{"formula": "CuAlO2", "sg": "Pna21", "xc": "GGA-PBEsol", "remark": "doubtful", "static permittivity": 10.0, "experiment": "CuAlO2 (R-3m): static permittivity = 9.3 (single crystal, in the basal plane, infrared reflectance and fringe fit)"}
{"formula": "RbLiWO4", "sg": "I-4", "xc": "GGA-PBEsol", "static permittivity": 5.6}
{"formula": "CdZnGeSe4", "sg": "I-4", "case": "+2.4% [100] uniaxial strain", "xc": "r²SCAN", "remark": "doubtful", "static permittivity": 10.3}
{"formula": "Be2Cd2STe3", "sg": "Pmm2", "xc": "GGA-PBEsol", "remark": "doubtful", "static permittivity": 11.3}